Calculated properties

crystal, symmetry, system, experimental value, theory, remark, result
Ca3Au2AgTl3, P-62m, -, -, PET-OMAD-S (machine-learned potential), -, VRH shear modulus G 20.49 GPa; isotropic Young's modulus in the Voigt–Reuss–Hill (VRH) scheme 54.16 GPa; single-crystal elastic constant C11 88.79 GPa; single-crystal elastic constant C12 40.32 GPa; single-crystal elastic constant C13 43.83 GPa; single-crystal elastic constant C33 48.78 GPa
C₅FeO₅, C2/c, at 1.5 GPa, -, DD-r2SCANH, -, calculated smallest valence-to-conduction band gap at the same k-point 6.533 eV
LaAuAl, P-6m2, -, -, SevenNet-0 (machine-learned potential), -, single-crystal elastic constant C44 20.31 GPa; Poisson's ratio (Hill) 0.377; longitudinal wave velocity of the polycrystalline aggregate 3.163 km/s; transverse acoustic velocity vT in polycrystalline form 1.405 km/s; θD^el 162.6 K
Ga₇AlS₈, P3m1, +2% equibiaxial strain in (0001), -, r2SCAN+D3(BJ), -, direction-averaged hole mass mh (harmonic mean) 0.593 m_e; energy relative to the unstrained structure 7.751 meV atom⁻¹; direction-averaged in-plane stress σip (positive for tension) 2.789 GPa
cesium lead bromide, P4/mbm, -1.2% equibiaxial strain in (001), "unstrained CsPbBr3 (orthorhombic, Pnma): density 4.86 g/cm³", DFT-HSE06, -, lattice parameter a 8.173 angstrom; lattice parameter c 6.072 angstrom; theoretical density 4.747 g/cm^3; nearest-neighbor distance averaged over all atoms 3.142 angstrom; shortest Br–X distance (X in the first shell) 2.987 angstrom; longest Br bond length in the first coordination shell 3.036 angstrom
Mn₂InGa, P4/mmm, -, -, DFT-PBEsol, without LO-TO splitting, maximum zone-center phonon frequency (no LO-TO splitting) 249 cm⁻¹
Sc5RuPd4, P4/mmm, -, -, r2SCAN+SOC, -, N(E) within ~0.2 eV of EF 0.483 states/eV per atom
Zr₃S₃Se₂Te, P3m1, -, -, DFT (LDA), doubtful: it includes the strain energy of another functional's geometry, E_f -1.43 eV per atom
C₁₈H₁₂Br₄, P-1, -, -, PET-MAD-S 1.6+D3(BJ) (machine-learned potential), -, VRH shear modulus G 4.48 GPa; isotropic Young's modulus in the Voigt–Reuss–Hill (VRH) scheme 11.72 GPa; Poisson's ratio (Hill) 0.308
magnesium aluminate spinel, Fd-3m, -, volume 9.42 Å³/atom (diffraction), DFT-HSE06, -, average volume per atom 9.4 Å3/atom
InBiTa₂O₈, I-4, -, -, DFT-HSE06, -, theoretical density 9.092 g/cm^3; nearest-neighbor distance averaged over all atoms 1.955 angstrom; lattice parameter a 5.198 angstrom; lattice parameter c 11.00 angstrom; mean Ta-site bond distance (CN = 4) 1.879 angstrom
Ti3Al, P63/mmc, +1% biaxial strain in the (11-20) plane, -, r2SCAN+D3(BJ)-ATM, -, energy relative to the unstrained structure 2.299 meV atom⁻¹; direction-averaged in-plane stress σip (positive for tension) 2.294 GPa